Simulation summary

## SrBi2O6 [P-31m]
r2SCAN+rVV10 results
volume: 15.8 Å^3/atom
experiment: volume = 15.77 Å³/atom (diffraction)

## δ-HfN
r²SCAN results
Wulff-averaged surface energy: 1.776 J/m2
area fraction of the dominant facet family in the Wulff shape: 67 %
Wulff shape flatness: 1
elongation ratio of the Wulff shape: 1
formation energy E_f of 5 nm NPs: -1.703 eV atom⁻¹